Computed values

## AlGaNP in P3m1, -3% biaxial strain in the (10-10) plane, other dimensions held
PET-OMAD-S (machine-learned potential) results
lowest optical phonon frequency at Γ (imaginary shown as negative): 103.8 1/cm

## BeTe4Zn3 in Cm, Cm order with 46% unlike pairs
MACE-MPA-0 (machine-learned potential) results
average volume per atom: 28 Å³ per atom

## CdTiO3 in R3c
SevenNet-l3i5 (machine-learned potential) results
average volume per atom: 12 Å³ per atom
observed: CdTiO3 (Pna21): volume = 11.03 Å³/atom (diffraction)

## ordered Hf0.5Ti0.5S2 in I41/amd
MACE-MPA-0+D3(BJ) (machine-learned potential) results
enthalpy of formation: -1.2 eV atom⁻¹